Computed values

CuAlO2 (I-42d); MACE-MPA-0 (machine-learned potential); volume: 11 Å³ per atom; vs measured: CuAlO2 (R-3m): volume = 10.04 Å³/atom (diffraction)
Ba-Mg-Cu compound BaMg2Cu3 (P4/mmm, tetragonal); HSE06; volume: 20 Å³ per atom
MoCrCN (P3m1, trigonal), (0001) plane strained biaxially by +2%; PBEsol; volume: 9 Å³ per atom
CeIrAl4Ga2 (P4/mmm), at 1.5 GPa; r²SCAN; volume: 18 Å³ per atom